First-principles data

We ran RPBE on cubic Ru2Ni in Fm-3m (in the unit cell of Fe2Ni) and found that its total magnetic moment per atom is 0.00 μB/atom. When a 2D sheet of NbSe2 (niobium diselenide) is calculated with DFT (PBEsol), the E_vac − EF is 5.56 eV. We ran DFT (PBEsol) on hexagonal Al2Se3 (aluminum selenide) in P6_1 and found that its volume is 24.2 Å^3/atom. In the lab, Al2Se3 (Cc) shows a volume of 24.63 Å³/atom (diffraction). When beta-gallium telluride is calculated with r2SCAN+D4 (remark: without LO-TO splitting), the top zone-centre optical mode is 288 1/cm. In the lab, GaTe (P63/mmc) shows a highest zone-centre phonon of 287.3 cm⁻¹ (film, 9 nm, Raman). When orthorhombic IrHf2VO8 in Cmm2 is calculated with r2SCAN meta-GGA, the calculated lowest direct band-gap energy E_dir is 0.321 eV. We ran PET-MAD-S 1.6 (machine-learned potential) on lonsdaleite-type tin (remark: without LO-TO splitting) and found that its top zone-centre optical mode is 184 1/cm. In experiments on Sn (beta-Sn, body-centred tetragonal, I41/amd), the highest zone-centre phonon is 125.1 cm⁻¹ (300 K, Raman scattering). When LiIn2Ge2 in I41/amd is calculated with PET-OMAD-S (machine-learned potential), the volume is 22.5 Å^3/atom. We ran DFT-LDA on cubic Li2CdPb in Fm-3m and found that its average DOS within approximately ±0.2 eV of the Fermi level is 0.311 states/eV per atom and its average vF is 10.79 10⁵ m/s. When fcc gold (under an applied pressure of 12 GPa) is calculated with DFT (PBEsol), the volume is 16.1 Å^3/atom. As measured, Au (Fm-3m) at ambient pressure has a volume of 16.88 Å³/atom (293 K, diffraction). We ran DFT (PBEsol) on monoclinic TaWCN in Cm (uniaxially strained by +3% along [010]) and found that its a-axis lattice constant is 7.559 Å, its b is 3.008 Å, its unit-cell parameter c is 5.013 Å, its theoretical density is 15.16 g cm⁻³, its average nearest-neighbor distance ⟨dNN⟩ is 2.181 Å and its shortest center-to-vertex distance in the W coordination polyhedron is 2.194 Å. We ran r2SCAN meta-GGA on sulvanite-type Cu3TaSe4 in P-43m (+2.4% uniaxial strain along [111], other dimensions held) and found that its softest optical mode frequency at q = 0 (negative if unstable) is 74.97 1/cm, its direction-averaged optical dielectric constant is 6.416, its mean long-wavelength refractive index is 2.533 and its optical birefringence (extraordinary minus ordinary) is 0.020. When tetragonal SrCaTi2O6 in P4/mmm is calculated with r2SCAN meta-GGA, the volume is 11.7 Å^3/atom. We ran PBE+U on monoclinic Ca3CuVO6 in C2/c and found that its largest atomic spin magnetic moment is 0.980 μ_B. We ran DFT (PBE) on rhombohedral Ga4AlAs5 in R3m and found that its theoretical density is 4.762 g cm⁻³, its average nearest-neighbor distance ⟨dNN⟩ is 2.487 Å, its a-axis lattice constant is 4.065 Å, its unit-cell parameter c is 49.75 Å and its mean distance between the arsenic site and the 4 closest atoms is 2.489 Å. We ran DFT (PBEsol) on orthorhombic Ru3Pt in Pmm2 and found that its maximum first-shell bond length around ruthenium is 2.754 Å. When trigonal Sn2PbSeTe2 in P3m1 is calculated with r2SCAN meta-GGA (remark: doubtful), the average electron effective mass is 0.17 m_e.